compound; symmetry; case; functional; remark; result; measured
spinel GeFe2O4; -; -; LDA; -; "electronic density of states near the Fermi level (within about 0.4 eV) 0.487 states/eV per atom; spin polarisation near the Fermi level -98.76 %; maximum spin magnetic moment on a single atom 3.584 μ_B"; ordered moment = 3 μB (for Fe, give or take 0.1, in a non-coplanar order with six propagation vectors, by neutron diffraction, on a single crystal)
HfTi2N3; P-3m1, no. 164; -; r2SCAN; -; electronic density of states near the Fermi level (within about 0.4 eV) 0.362 states/eV per atom; -
Ba3N; P6_3/mcm, no. 193; Sr-for-Ba substitution (SrBa), on 1 of 18 sublattice sites; AM05; -; electronic density of states near the Fermi level (within about 0.4 eV) 0.861 states/eV per atom; -
NiSi2; Fm-3m; Bi substituting for Si, 6.25% Bi; PBE; -; electronic density of states near the Fermi level (within about 0.4 eV) 0.300 states/eV per atom; -
WMoN2; P6_3/mmc, no. 194; neutral H interstitial (H_i), 32-atom host supercell; PBE; -; electronic density of states near the Fermi level (within about 0.4 eV) 0.398 states/eV per atom; -
Ti3SnS8; P-3m1, no. 164; neutral native S interstitial (S_i), 36-atom host supercell; LDA; doubtful: the average over energy may be far from the value at the Fermi level itself, and can even change the other way; electronic density of states near the Fermi level (within about 0.4 eV) 0.181 states/eV per atom; -
delta3-molybdenum mononitride; -; O-for-N substitution (ON) (site 2 of 2), on 1 of 16 sublattice sites; LDA; -; electronic density of states near the Fermi level (within about 0.4 eV) 0.378 states/eV per atom; -
HgGeSb2; R3m, no. 160; Si-for-Sb substitution (SiSb) (next to 3 Ge and 1 Hg), 7.14% Si substitution; revTPSS; -; electronic density of states near the Fermi level (within about 0.4 eV) 0.337 states/eV per atom; -